Simulation summary

| Crystal | Symmetry | Case | Method | Remark | Result | expt. |
|---|---|---|---|---|---|---|
| monoclinic Cu5Co2Al | C2/m | - | EAM (force field) | - | Hill shear modulus 34.75 GPa; Hill Young's modulus E_H 92.64 GPa; Poisson's ratio (Voigt–Reuss–Hill average) 0.333; aggregate compressional wave velocity V_P 4.197 km/s; polycrystalline transverse sound velocity 2.101 km/s; θ_D from elastic constants 304.8 K | - |
| tetragonal In3P2As | I-4m2 | - | B1WC | - | calculated band gap 1.0 eV | - |
| TiSiC2 | R3m | R3m order with 25% unlike pairs | GGA-PBEsol | - | mean atomic volume 12 Å³ per atom | - |
| CeRhIn | P-62m | -1.5% biaxial strain in the (0001) plane | SOGGA11 | - | mean atomic volume 22 Å³ per atom | - |
| Al4CO4 | Cmc21 | +2% biaxial strain in the (001) plane | LAK | - | mean atomic volume 13 Å³ per atom | unstrained Al4CO4 (Cmc21): volume = 12.46 Å³/atom (diffraction) |
| ZnSe | P42/mnm | -0.75% biaxial strain in the (100) plane | HLE17 | - | calculated band gap 2.3 eV | unstrained ZnSe (phase not stated): band gap = 2.8 eV (77 K) |
| WHfTe4 | Cm | on the lattice of WVTe4 | r²SCAN+rVV10 | - | average distance from each atom to its closest neighbor 2.758 angstrom; average distance from the Hf site to its 8 nearest neighbors 2.870 angstrom | - |
| orthorhombic Sn2Rh | Cmce | -2% axial strain in the [100] direction | HSE12 | - | E_strain 4.091 meV atom⁻¹; uniaxial normal stress (compression negative) -3.054 GPa | - |
| α-WO3 | P4/nmm | under +6.75% shear between [100] and [001] | r²SCAN | - | E_strain 12.40 meV atom⁻¹; shear stress τ 4.174 GPa | - |
| hexagonal Al3Ga2NiLu3 | P-62m | - | TM | - | mean density of states in a window of roughly ±0.2 eV centred on E_F 0.270 states/eV per atom | - |
| α-CV2 | - | -1% axial strain in the [100] direction | r²SCAN | - | mean density of states in a window of roughly ±0.4 eV centred on E_F 0.574 states/eV per atom; E_strain 1.122 meV atom⁻¹; uniaxial normal stress (compression negative) -3.485 GPa | - |
| Ta2TiBi | Cmcm | - | PET-MAD-S 1.6 (machine-learned potential) | - | compression modulus 117 GPa | - |
| orthorhombic ordered Cd0.75Mg0.125Zn0.125S0.75Se0.25 | Fmm2 | biaxially strained by +3.6% in the (010) plane | r²SCAN | - | mean atomic volume 26 Å³ per atom | - |
| monoclinic NiTa2As | P2_1/m | biaxially strained by -1% in the (100) plane | r²SCAN | - | mean density of states in a window of roughly ±0.2 eV centred on E_F 0.461 states/eV per atom; E_strain 2.991 meV atom⁻¹; direction-averaged in-plane stress σ_ip (positive for tension) -3.147 GPa | - |
| trigonal AlCu6La2 | P-3m1 | - | r²SCAN | - | calculated band gap 0.0 eV | - |
| tetragonal AlCuCoRu | P4mm | - | HSE12s | doubtful: the run may have ended in a false, metastable or unconverged electronic or spin state | mean density of states in a window of roughly ±0.2 eV centred on E_F 0.290 states/eV per atom; spin polarization near E_F -30.51 %; maximum atom-resolved spin moment 1.869 μB | - |
| trigonal ordered In2.5Al0.5N2P | P3m1 | +2% axial strain in the [11-20] direction | GGA-PBEsol | - | mean density of states in a window of roughly ±0.4 eV centred on E_F 0.099 states/eV per atom; E_strain 1.906 meV atom⁻¹; uniaxial normal stress (compression negative) 1.873 GPa | - |
| tetragonal Mn2LaSi2C | P4/mmm | spins antiparallel between neighbouring (100) planes | r²SCAN | - | mean density of states in a window of roughly ±0.4 eV centred on E_F 0.492 states/eV per atom; maximum atom-resolved spin moment 2.271 μB | - |
| MgHf2Ni4Al | P-3m1 | -0.5% biaxial strain in the (10-10) plane | r²SCAN | - | mean density of states in a window of roughly ±0.2 eV centred on E_F 0.601 states/eV per atom; E_strain 0.585 meV atom⁻¹; direction-averaged in-plane stress σ_ip (positive for tension) -1.181 GPa | - |
| trigonal AsAlNSb | P3m1 | - | r²SCAN | doubtful: the gap is so narrow that the bands may be crossed or inverted | calculated band gap 0.0 eV | - |
| tetragonal ScAgTe2 | I-42d | - | vdW-DF3-opt1 | - | mean atomic volume 33 Å³ per atom | - |
| trigonal ordered Mg0.5Cd0.5S | P3m1 | biaxially strained by +2% in the (10-10) plane | GGA-PBEsol | - | electron band mass 0.19 m_e | - |
| C10H8Cl2F2N2Pt | P-1 | at 0.5 GPa | r²SCAN+D3(BJ)-ATM+SOC | - | electron band mass 2.29 m_e | - |
| monoclinic Ni3Pt2Co2 | Cm | - | GGA-PBEsol | - | mean atomic volume 12 Å³ per atom | - |
| Rh3Pt4 | Immm | +1.2% uniaxial strain along [001] | GGA-PBEsol | - | mean atomic volume 14 Å³ per atom | - |
| orthorhombic AlCaF5 | Immm | - | HSE06+BSE | - | ground-state direct-exciton binding energy 1.857 eV; E_X (lowest bright state) 7.890 eV; n_BSE(589 nm) 1.406 | - |
| trigonal InAl5P2As4 | P3m1 | +2% axial strain in the [1-100] direction | DD-r²SCANH | - | calculated direct band gap 2.130 eV | - |
| Al2CuO4 spinel | - | +1% axial strain in the [111] direction | PBEsol+DMFT | - | largest long-lived d-shell local moment in the paramagnetic state 0.946 μB; instantaneous d-shell moment (maximum over sites) 0.975 μB | - |
| hexagonal Al6CuCo | P-6m2 | - | DFT-LDA | - | calculated band gap 0.0 eV | - |
| tetragonal CdK2SiTe4 | I-42m | I-42m chemical order, 33% hetero-pairs | HSE | - | formation energy -0.6 eV atom⁻¹ | - |
| rhombohedral Al3In2NSb4 | R3m | constrained to the In2Ga3NSb4 lattice | WC | - | calculated band gap 0.0 eV | - |
| tetragonal Ga2PdCo2IrMn2 | P-4m2 | biaxially strained by -1.2% in the (001) plane | GGA-PBEsol | - | net magnetization 1.1 μ_B/atom | - |